Task: estimate the HSE06+D3 result for NdYSeS2 in Pnma (remark: 4f levels left out).
Answer: theoretical bandgap energy 1.1 eV

Q: What does DFT (r2SCAN) give for Co32Si15B in Pm?
A: The average volume per atom is 10 Å³ per atom.

Q: What does DFT (r2SCAN) give for Ag2Ta2O7 in Fd-3m?
A: The formation energy from the elements is -2.0 eV/atom.

Task: estimate the a search for hops corrected in HSE06 (with a learned potential, which alone relaxed some or all structures) result for LaBiO3 in R3c.
Answer: copper interstitial migration energy along the most favorable pathway (HSE06) 0.54 eV

Q: What does r2SCAN+rVV10 give for CsYAc2Sb2Te2 in R-3m?
A: The rigidity modulus is 22 GPa and the modulus of elasticity is 56 GPa.

Task: estimate the DFT (r2SCAN) result for ScFeRh2 in Fm-3m.
Answer: bulk modulus K 175 GPa

Task: estimate the DFT (r2SCAN) result for the ZrVGe(111) surface in P4/nmm.
Answer: surface energy σ 2.0 J/m^2

Q: What does DFT (r2SCAN) give for the (010) surface of GaAl3O6 in Pna21?
A: The surface energy σ is 1.9 J/m^2.

Q: What does r2SCAN+rVV10 give for Ag10Te in Cmcm?
A: The average volume per atom is 18 Å³ per atom.

Q: What does r2SCAN+U give for orthorhombic bismuth chromite?
A: The magnetic moment is 0.0 Bohr magnetons per atom.
Experiment gives BiCrO3 (C2/c) a saturation moment per atom of 0.01 μB (in a saturating field, approximate weak net moment of antiferromagnet, below 120 K).

Task: estimate the r2SCAN+rVV10 result for Tl2Pd3Se4 in Fmmm.
Answer: theoretical direct band gap 0.54 eV

Q: What does DFT (r2SCAN) give for Mg2HfB3 in P-3m1?
A: The calculated density is 5.58 g cm⁻³, the cohesive energy per atom is 5.28 eV/atom and the D(EF) is 0.169 per eV per atom.

Q: What does DFT (r2SCAN) give for SrZrGeO5 in C2/c?
A: The bulk modulus K is 107 GPa.

Task: estimate the DFT (r2SCAN) result for NbAs (niobium arsenide) in Pmmn.
Answer: bulk modulus K 171 GPa
When NbAs (tetragonal, I41md) is measured, the bulk modulus is 180 GPa (high-pressure XRD).

Task: estimate the an optimally tuned hybrid (PBE-based) result for ZnBeTe2 in Pna21.
Answer: tuned short-range Fock exchange fraction α 33.4 % and spread of the Wannier function used for tuning 3.47 Å²

Task: estimate the DFT (r2SCAN) result for CsCl-type ZrOs.
Answer: formation energy from the elements -0.6 eV/atom

Q: What does hybrid DFT (HSE06) give for Cu2NiSiTe4 in I-42m (remark: the magnetic order is undecided)?
A: The magnetic moment is 0.0 Bohr magnetons per atom.

Q: What does r2SCAN+rVV10 give for the CaYGaSe4(100) surface in Pnma?
A: The surface energy σ is 0.6 J/m^2.

Task: estimate the r2SCAN+rVV10 result for In3SbSe3 in Pm.
Answer: average volume per atom 32 Å³ per atom

Task: estimate the r2SCAN+rVV10 result for the TiZnGa2(101) surface in P4/mmm.
Answer: work function φ 4.2 eV

Task: estimate the optB86b-vdW result for Ge8Se7S in Cc.
Answer: formation energy from the elements -0.2 eV/atom

Task: estimate the r2SCAN+rVV10 result for the (211) surface of HfGe8Si3Se24 in P1.
Answer: surface energy σ 0.6 J/m^2

Q: What does DFT (r2SCAN) give for the ZrMo3O8(11-22) surface in P3m1 (remark: perhaps lowered by a distortion)?
A: The surface energy σ is 1.6 J/m^2.

Q: What does hybrid DFT (HSE06) give for BiTaO4 in Pnna?
A: The theoretical bandgap energy is 4.5 eV.
Experiment gives BiTaO4 (phase not stated) a band gap of 2.6 eV.

Q: What does HSEsol give for Cu15Zn2Ga8Al7Te32 in P1 (spin-restricted)?
A: The average volume per atom is 27 Å³ per atom.

Task: estimate the DFT (r2SCAN) result for YAg2In in Fm-3m.
Answer: formation energy from the elements -0.4 eV/atom

Task: estimate the DFT (r2SCAN) result for LiMgMnIn14As16 in C2.
Answer: bulk modulus K 56 GPa

Q: What does r2SCAN, against HSE06's band edges give for interstitial H in Cu2BeSiTe4 in Pc?
A: The EC − ED is 0.96 eV, the depth of the deepest CTL from the closest band edge is 0.35 eV, the acceptor transition level relative to the valence band maximum is 0.35 eV and the H⁺ interstitial formation energy at the valence band edge is 1.46 eV.

Task: estimate the DFT (r2SCAN) result for Cs4Li4Cu2Ga2Se5S3 in P2.
Answer: high-frequency dielectric constant ε∞ (r2SCAN) 4.53

Task: estimate the DFT (r2SCAN) result for ScZrP2 in I4_1/amd.
Answer: formation energy from the elements -1.6 eV/atom

Task: estimate the DFT (r2SCAN) result for Y2AlSi in Amm2.
Answer: formation energy from the elements -0.7 eV/atom

Task: estimate the r2SCAN+rVV10 result for NaLi2Ga2O3(BO3) in Cmc2_1.
Answer: magnetic moment 0.0 Bohr magnetons per atom